First-principles data

tetragonal LaMo2Si2C (P4/mmm) / PBEsol / cell volume per atom 16.0 Å³ per atom
tetragonal MgWPd6 (P4/mmm), neutral Mg-on-W antisite defect, 32-atom cell / PBEsol / density of electronic states g(E) within roughly 0.4 eV on either side of the Fermi level 0.579 states/eV per atom
(11-20)-oriented trigonal Sc2C surface (P-3m1), 8.2 Å film / SOGGA / workfunction 3.02 eV
(10-10)-oriented trigonal Ba2PdSn6 surface (P-3m1), 17.8 Å film / r2SCAN / avg. NN distance r_NN 2.935 Å / slab thickness between the outermost nuclei 16.01 Å / shortest nearest-neighbor distance 2.705 Å
Ba2Se3 (P-1), (010) surface, 14.7 Å film / HSE06 / ionisation energy 3.97 eV
PbCdSn2Se4 (P2/m), I substituting for Se (next to 1 Cd, 2 Pb and 3 Sn), 1 in 16 / r2SCAN (remark: doubtful: the cells may differ in a second way, such as a distortion that only some of them made, so their differences needn't come from the stated change) / energy of substitution 0.66 eV
cubic IrSn2 (Fm-3m), Li substitutional on Sn, 1 in 16 / LDA / density of electronic states g(E) within roughly 0.4 eV on either side of the Fermi level 0.503 states/eV per atom
alpha-SnSe (Pnma), sheet, 1 layer / r2SCAN+rVV10 / ionisation energy 4.62 eV [measured: SnSe (orthorhombic (GeS-type, Pnma)): ionisation energy 4.92 eV ((100) face, XPS secondary cut-off)]